Calculated properties

Na2MgC2O6 (space group R-3m); revM11; calculated min. direct gap 11.04 eV
tetragonal Zr2TiZn (space group P4/mmm); PBEsol; N(E) within ~0.2 eV of E_F 1.032 states/eV per atom; average band velocity magnitude at E_F 2.707 10⁵ m/s; shear modulus (VRH average) 39.75 GPa; Young's modulus (Voigt–Reuss–Hill average) 106.2 GPa; elastic tensor component C11 149.6 GPa; elastic tensor component C12 74.00 GPa
monoclinic TiSnS3Se (space group Pm), under 2 GPa pressure; rVV10 (remark: without LO-TO splitting); maximum zone-center phonon frequency (no LO-TO splitting) 323 cm^-1
rhombohedral La2Al2Se (space group R-3m); PET-MAD-S 1.6 (machine-learned potential); volume per atom 27.1 Å³/atom
zinc-blende InSb (space group F-43m), uniaxial strain ε = +2.4% along [110]; LDA (remark: without LO-TO splitting); maximum zone-center phonon frequency (no LO-TO splitting) 178 cm^-1 [measured: unstrained InSb (F-43m): highest zone-centre phonon 184.8 cm⁻¹]
Ca2Sn4Se5S (space group Cmmm); rev-vdW-DF2; formation energy from the elements -1.03 eV per atom
cubic K3TaS4 (space group I-43m); PET-OMat-S (machine-learned potential); volume per atom 30.4 Å³/atom [measured: K3TaS4 (Pnma): volume 29.71 Å³/atom (293 K, diffraction)]
cubic Mg4PtAu3Sb4 (space group P-43m); r2SCAN; calculated bandgap energy 0.00 eV
tetragonal BaSr3S4 (space group P4/mmm); PBEsol (remark: without LO-TO splitting); maximum zone-center phonon frequency (no LO-TO splitting) 251 cm^-1
GaAl3P3Sb (space group Cm), -2% uniaxial strain along [010]; r2SCAN-L; volume per atom 22.1 Å³/atom
cubic Cu3N; HSE06; unit-cell edge length a 3.818 Å; mass per unit volume 6.106 g/cm^3; nearest-neighbor distance averaged over all atoms 1.909 Å; average distance between N and its 6 nearest neighbours 1.909 Å [measured: a = 3.81 Å (D0_9), density 5.84 g/cm³ (298 K)]
hexagonal Nb4VCN4 (space group P-6m2); r2SCAN; N(E) within ~0.2 eV of E_F 0.294 states/eV per atom
L12-ordered AgCu3; optB88-vdW; lowest ω_opt(Γ) (< 0 if imaginary) 118.0 cm^-1
orthorhombic NiAu2CuSn2 (space group Immm), ε = +2.25% along [001], all other strain components zero; HSE06; N(E) within ~0.2 eV of E_F 0.319 states/eV per atom; E_strained − E_unstrained 4.951 meV per atom; axial stress under uniaxial loading (tensile positive) 3.932 GPa
trigonal GaBNP (space group P3m1); HSE06; formation energy from the elements -0.07 eV per atom
LaPtCu4 (space group P-6m2), on the lattice of SrPtCu4; r2SCAN; bulk resistivity at room temperature 22.2 μΩ·cm
tetragonal HfNbC2 (space group P4/mmm); vdW-DF-C09 (remark: doubtful: it includes the strain energy of another functional's geometry); formation energy from the elements -0.90 eV per atom
trigonal BaSrCa2O2Se2 (space group P3m1), lattice parameters set to BaSrCa2O2S2 values; HSE06; nearest-neighbor distance averaged over all atoms 2.382 Å; average distance from the Se site to its 3 nearest neighbors 2.756 Å
CuPt4 (space group I4/m), +0.8% biaxial strain in the (001) plane; PET-MAD-S 1.6 (machine-learned potential); lowest ω_opt(Γ) (< 0 if imaginary) 90.97 cm^-1
rhombohedral Mg3CdTeS3 (space group R3m), uniaxial strain ε = -0.5% along [11-20]; PBEsol; lowest ω_opt(Γ) (< 0 if imaginary) 59.59 cm^-1; direction-averaged optical dielectric constant 5.113; direction-averaged n(0) 2.261
orthorhombic YLuInF7 (space group Amm2), lattice parameters set to LuScInF7 values; r2SCAN; calculated min. direct gap 4.532 eV
orthorhombic MgAu2SiSe4 (space group Pmn21); DD-r2SCANH; calculated bandgap energy 2.44 eV
monoclinic SnSi3Ge6 (space group Cm); PBEsol; polycrystalline longitudinal sound velocity 5.429 km s⁻¹; polycrystalline transverse sound velocity 3.258 km s⁻¹; Debye temperature from elastic constants 377.6 K
Ga5AlN4As2 (space group P3m1), on the lattice of Ga5AlN4P2; PET-MAD-S 1.6 (machine-learned potential) (remark: without LO-TO splitting); maximum zone-center phonon frequency (no LO-TO splitting) 689 cm^-1